Calculations on double perovskite strontium gallium tantalate (space group Fm-3m, no. 225) (under biaxial strain of +3% in the (110) plane, other dimensions fixed) with HSE06@PBE yield a calculated minimum direct band gap of 5.627 eV.

Calculations on rhombohedral ordered In<sub>0.5</sub>Al<sub>0.5</sub>N (space group R3m, no. 160) with PBEsol (remark: doubtful) yield a low-frequency dielectric constant of 11.2.

Calculations on tetragonal La<sub>2</sub>MnCoSi<sub>2</sub> (space group P-4m2, no. 115) (under biaxial strain of +2% in the (001) plane) with PW91 yield a calculated bandgap energy of 0.00 eV.

With HSE06@PBE, we obtain for ilmenite cadmium metastannate (under biaxial strain of +3% in the (10-10) plane) a calculated minimum direct band gap of 2.490 eV. As measured, unstrained CdSnO3 (ilmenite, R-3) has a band gap of 3.07 eV.

With rSCAN, we obtain for LiCaHGeO4 (space group P21) a harmonic average of the effective mass of holes over crystal directions of 1.797 mₑ.

Calculations on rhombohedral AuVCGe (space group R3m, no. 160) with PET-OMat-S (machine-learned potential) yield a formation energy per atom of 0.87 eV per atom.

With PET-MAD-S 1.6 (machine-learned potential), we obtain for rhombohedral HfTi<sub>2</sub>Nb<sub>2</sub>N<sub>5</sub> (space group R-3m, no. 166) (remark: without LO-TO splitting) an ω<sub>max</sub>(Γ) of 569 cm-1.

With PBEsol, we obtain for cubic Li<sub>2</sub>CuSb (space group F-43m, no. 216) (under biaxial strain of +2% in the (001) plane, other dimensions fixed) a softest optical mode frequency at q = 0 (negative if unstable) of 118.1 cm-1.

With PBE, we obtain for Fe3Si2Tb (space group P6/mmm, #191) a formation energy per atom of -0.54 eV per atom.

With MACE-MPA-0 (machine-learned potential), we obtain for monoclinic ordered Mg<sub>1.5</sub>Zn<sub>1.5</sub>Al<sub>2</sub>N<sub>4</sub> (space group C2, no. 5) (-1.5% strain applied along the [010] axis) a mean atomic volume of 11.5 Å3/atom.

Calculations on NaZnAs (space group P4/nmm) with PBEsol yield a D<sub>calc</sub> of 4.516 g cm⁻³, an average nearest-neighbour interatomic distance of 2.730 angstrom, a unit-cell parameter a of 4.123 angstrom, a c of 7.063 angstrom and a ⟨d<sub>NN</sub>⟩ (Zn site, 4-fold coordination) of 2.570 angstrom. In the lab, NaZnAs (P4/nmm) shows a = 4.176, c = 7.088 Å (C38).

With rev-vdW-DF2, we obtain for trigonal Li<sub>2</sub>PbSnS<sub>5</sub> (space group P3m1, no. 156) a density of states within about 0.2 eV of the Fermi energy of 0.272 states/eV per atom.

With PBE+D3(BJ), we obtain for rhombohedral Al<sub>2</sub>Se<sub>2</sub>Te (space group R3m, no. 160) (in the Ga<sub>2</sub>Se<sub>2</sub>Te lattice) a density of states within about 0.2 eV of the Fermi energy of 0.212 states/eV per atom.

With r2SCAN, we obtain for orthorhombic PdNi<sub>6</sub>CuIn<sub>4</sub> (space group Pmm2, no. 25) a formation energy per atom of -0.03 eV per atom.

With PBE, we obtain for rhombohedral ordered Sn<sub>0.5</sub>Ge<sub>0.5</sub>Te (space group R-3m, no. 166) a formation energy per atom of -0.17 eV per atom.

Calculations on beta-tungsten diphosphide (under biaxial strain of -0.5% in the (100) plane) with PBE yield a mean atomic volume of 14.8 Å3/atom. In experiments on unstrained WP2 (Cmc21), the volume is 14.64 Å³/atom (diffraction).

Calculations on hexagonal manganese(II) telluride (space group P6<sub>3</sub>/mmc, no. 194) (under an applied pressure of 2 GPa) with PET-OMat-S (machine-learned potential) yield a mean atomic volume of 22.3 Å3/atom. Experimentally, MnTe (Fm-3m) at ambient pressure has a volume of 26.73 Å³/atom (diffraction).

Calculations on trigonal Mn<sub>2</sub>Au<sub>5</sub>O<sub>6</sub> (space group P-31m, no. 162) with PBE+U yield a mean atomic volume of 13.5 Å3/atom.

Calculations on Zr2Mo3C3Sn2 (space group P3m1) with PBE yield a mean atomic volume of 18.1 Å3/atom.

Calculations on BaSrSbCl (space group P4/mmm) with PBEsol yield a D<sub>calc</sub> of 4.480 g cm⁻³, an average nearest-neighbour interatomic distance of 3.265 angstrom, a unit-cell parameter a of 4.618 angstrom, a c of 6.643 angstrom and a ⟨d<sub>NN</sub>⟩ (Sb site, 6-fold coordination) of 3.284 angstrom.

Calculations on monoclinic ordered ZnSi<sub>0.5</sub>Ge<sub>0.5</sub>P<sub>2</sub> (space group Pc, no. 7) (under biaxial strain of +1.2% in the (010) plane) with mBJ yield a calculated minimum direct band gap of 1.994 eV.

Calculations on rhombohedral Bi<sub>2</sub>FeAlO<sub>6</sub> (space group R3, no. 146) with PBE (remark: doubtful) yield a calculated bandgap energy of 1.03 eV.

Calculations on tetragonal Mo<sub>5</sub>Ge<sub>3</sub> (space group I4/mcm, no. 140) with PET-OMAD-S (machine-learned potential) yield a mean atomic volume of 14.8 Å3/atom.

With PBE, we obtain for tetragonal BaTiO3 (space group P4mm) a relative permittivity ε<sub>r</sub> (electronic contribution, averaged over directions) of 6.093, a long-wavelength index of refraction (isotropic average) of 2.468 and a birefringence (n<sub>e</sub> − n<sub>o</sub>) of -0.156. In the lab, it shows an electronic permittivity of 5.3 (tetragonal perovskite, single crystal, ellipsometry), a refractive index of 2.39 (single crystal, wavelength not explicitly stated) and a size of the birefringence of 0.097 (single crystal, at 450 nm).

With PBEsol, we obtain for trigonal WV<sub>3</sub>As<sub>4</sub> (space group P-3m1, no. 164) a mean atomic volume of 15.0 Å3/atom.

With PBE, we obtain for monoclinic InGaAlP<sub>3</sub> (space group Cm, no. 8) (uniaxially strained by -4.5% along [010], zero transverse strain) a low-frequency dielectric constant of 12.1.

Calculations on tetragonal ordered BaZr<sub>0.5</sub>Hf<sub>0.5</sub>O<sub>3</sub> (space group P4/mmm, no. 123) with PBE (remark: doubtful) yield a harmonic average of the effective mass of holes over crystal directions of 1.221 mₑ.

Calculations on TiWRu2 (space group P4/mmm) with PBE yield a formation energy per atom of -0.27 eV per atom.

With PET-OMAD-S (machine-learned potential), we obtain for rhombohedral BaGeSi (space group R3m, no. 160) a mean atomic volume of 27.5 Å3/atom.

Calculations on B2 NiMn (space group Pm-3m) (+2% biaxial strain in the (001) plane, other dimensions held) with PET-OMat-S (machine-learned potential) yield a softest optical mode frequency at q = 0 (negative if unstable) of 224.4 cm-1.

Calculations on monoclinic Ga<sub>2</sub>Al<sub>2</sub>GeO<sub>8</sub> (space group C2/m, no. 12) (under an applied pressure of 6 GPa) with PBEsol yield a harmonic average of the effective mass of holes over crystal directions of 2.610 mₑ.

Calculations on rhombohedral ordered In<sub>0.5</sub>Al<sub>1.5</sub>O<sub>3</sub> (space group R3, no. 146) (in the GaAl<sub>3</sub>O<sub>6</sub> lattice) with HSE06 yield a calculated minimum direct band gap of 6.044 eV.